Q: What does PBEsol give for Rb2SeO2F4 [I4/mmm]?
A: The mean atomic volume is 17.5 Å³/atom.

Task: estimate the r²SCAN result for NiAs-type AlAs [P63/mmc] (+2% uniaxial strain along [0001]).
Answer: mean atomic volume 18.2 Å³/atom
Experimentally, unstrained AlAs (F-43m) has a volume of 22.67 Å³/atom (diffraction).

Q: What does rVV10 give for PbBr2 [P3m1]?
A: The mean atomic volume is 35.5 Å³/atom.
In the lab, PbBr2 (Pnma) shows a volume of 30.34 Å³/atom (diffraction).

Task: estimate the LDA result for BaPdZnIn [R3m].
Answer: mean atomic volume 24.9 Å³/atom

Q: What does MS0 give for Mg5In [R32]?
A: The mean atomic volume is 22.5 Å³/atom.

Task: estimate the PBEsol result for ScBi2S4Br [C2/m] (remark: doubtful: it relaxed to a cell whose proportions differ from the given one's by over 8%).
Answer: mean atomic volume 23.0 Å³/atom

Q: What does r²SCAN give for Al2PAs [P-4m2] (-2.4% uniaxial strain along [001])?
A: The mean atomic volume is 21.5 Å³/atom.

Q: What does SevenNet-0 (machine-learned potential) give for CsRb3Se2 [P-4m2]?
A: The mean atomic volume is 46.6 Å³/atom.

Task: estimate the PBEsol result for HfTiCSb [P6_3mc].
Answer: mean atomic volume 15.7 Å³/atom

Task: estimate the r²SCAN result for Ag2ThAu2Se4 [C2/m].
Answer: mean atomic volume 22.9 Å³/atom

Q: What does PET-MAD-S 1.6 (machine-learned potential) give for BaSr3Ni4Si4 [I4mm] (at 4 GPa)?
A: The mean atomic volume is 20.1 Å³/atom.

Task: estimate the HSE06 result for BaZrO3 [P6_3/mmc].
Answer: mean atomic volume 15.3 Å³/atom
As measured, BaZrO3 (Pm-3m) has a volume of 14.73 Å³/atom (diffraction).